First-principles data

[rSCAN] BaRuGeO6 (P312, #149) (remark: doubtful: it includes the strain energy of another functional's geometry): heat of formation = -1.83 eV/atom
[r²SCAN+SOC] NbTa2W8 (C2/m): near-Fermi-level density of states (DOS, window half-width ≈ 0.4 eV) = 0.400 states/eV per atom
[hybrid DFT (HSE06)] LuPd3Au (P1): calculated band gap = 0.00 eV
[DFT-PBEsol] TiCu2Zn (P4/mmm, #123) (remark: without LO-TO splitting): highest Γ-point phonon frequency = 258 cm^-1
[r²SCAN+D3(BJ)] TiHfZrTaSe8 (Cm, #8): volume = 23.6 A^3/atom
[rMS-RPBEl] Mo3RhPt2 (P3m1, #156) (remark: doubtful: it includes the strain energy of another functional's geometry): heat of formation = 0.03 eV/atom
[DFT (r2SCAN)] MnCo3Al2 (P-3m1, #164), ε_[0001] = +1.5%, uniaxial: near-Fermi-level density of states (DOS, window half-width ≈ 0.4 eV) = 0.536 states/eV per atom, degree of spin polarisation around E_F = 36.93 %, largest atomic spin magnetic moment = 2.945 Bohr magnetons
[hybrid DFT (HSE06)] TiNb4Mo (F-43m, #216): ν (Hill average) = 0.395, aggregate compressional wave velocity V_P = 5.438 km s⁻¹, transverse sound velocity v_t of the polycrystalline aggregate = 2.268 km s⁻¹, Debye temperature (elastic) = 292.0 K
[AM05] Mn2ReAl5 (Amm2, #38): near-Fermi-level density of states (DOS, window half-width ≈ 0.4 eV) = 0.584 states/eV per atom, degree of spin polarisation around E_F = -8.50 %, largest atomic spin magnetic moment = 2.401 Bohr magnetons
[MACE-MPA-0 (machine-learned potential)] ordered Ba0.5Sr0.5In2O4 (P1, #1): heat of formation = -1.98 eV/atom
[hybrid DFT (HSE06)] ordered SrTa0.5Nb0.5NO2 (P4cc, #103), 2.5 GPa: volume = 13.0 A^3/atom
[DFT (r2SCAN)] Na2ScBiSe2S2 (P2/m, #10): heat of formation = -1.38 eV/atom
[hybrid DFT (HSE06)] Sr2BiI (R-3m, #166): calculated smallest direct gap = 1.603 eV, m_h* (harmonic average over directions) = 0.416 mₑ
[r²SCAN+D3(BJ)] delta-gallium selenide (P63mc, #186): m_h* (harmonic average over directions) = 0.310 mₑ; vs measured: GaSe (P63mc): hole mass 2.16 m_e (film, 1 layer, in the basal plane, room-temperature ARPES)
[rVV10] LuIBr (P21/m, #11): near-Fermi-level density of states (DOS, window half-width ≈ 0.2 eV) = 0.666 states/eV per atom
[DFT (LDA)] Sr2Pd4As3 (I-4m2, #119), 4 GPa: near-Fermi-level density of states (DOS, window half-width ≈ 0.2 eV) = 0.471 states/eV per atom
[DFT-PBEsol] RbFeI3 (P63/mmc, #194), udud magnetic order: near-Fermi-level density of states (DOS, window half-width ≈ 0.4 eV) = 0.825 states/eV per atom, largest atomic spin magnetic moment = 3.237 Bohr magnetons
[DFT (r2SCAN)] Ti2Co4CuRh (P4/mmm, #123), 2.5 GPa (remark: doubtful): net spin moment = 0.46 μ_B/atom
[GW (G0W0 from PBEsol)] KSnAs (P63mc, #186), +1% equibiaxial strain in (10-10): calculated smallest direct gap = 0.505 eV
[DFT-PBEsol] IrCoZnGa (F-43m, #216): volume = 12.6 A^3/atom
[MACE-MPA-0 (machine-learned potential)] Au4MnSe4 (I-42m): heat of formation = -0.02 eV/atom
[AM05] CrMnPt4Al2 (P4mm, #99) (remark: doubtful: it includes the strain energy of another functional's geometry): heat of formation = -0.62 eV/atom
[DFT-PBEsol] AgIn4 (I41/a, #88): heat of formation = 0.00 eV/atom
[DFT (r2SCAN)] Y4PtAl3 (Pmm2, #25), -3% equibiaxial strain in (010): longest Al–neighbour distance in the first coordination sphere = 3.023 angstrom, out-of-plane strain normal to (010) = 2.563 %
[PBEsol+D3(BJ)] C4H3N3 (Pc, #7), 6 GPa: calculated smallest direct gap = 4.247 eV
[PET-OMAD-S (machine-learned potential)] TiSb3P (Pm), +1% uniaxial strain along [010]: total energy per atom referenced to zero strain = 0.374 meV per atom, longitudinal stress in uniaxial tension (+) or compression (−) = 0.535 GPa
[DFT (r2SCAN)] Fe6Si (R-3m, #166), FM ordering: heat of formation = -0.14 eV/atom
[PET-OMat-S (machine-learned potential)] ordered Ti2Al0.5Ga0.5 (Cmmm, #65): Hill-averaged shear modulus G_H = 49.05 GPa, E_VRH = 129.0 GPa, ν (Hill average) = 0.315, aggregate compressional wave velocity V_P = 6.143 km s⁻¹, transverse sound velocity v_t of the polycrystalline aggregate = 3.192 km s⁻¹, Debye temperature (elastic) = 417.2 K
[vdW-DF3-opt1] Ni7AuIn4 (P-6m2, #187): volume = 14.3 A^3/atom
[DFT-PBEsol] Ca2ZnGe (Fm-3m, #225), constrained to the Ca2ZnSn lattice: K_0 = 28 GPa
[DFT-PBEsol] Zr3PdSi3 (C2/m, #12), +3% equibiaxial strain in (001): volume = 17.6 A^3/atom
[r²SCAN+D3(BJ)-ATM] PdAl2 (Fm-3m, #225), 16 GPa: volume = 15.3 A^3/atom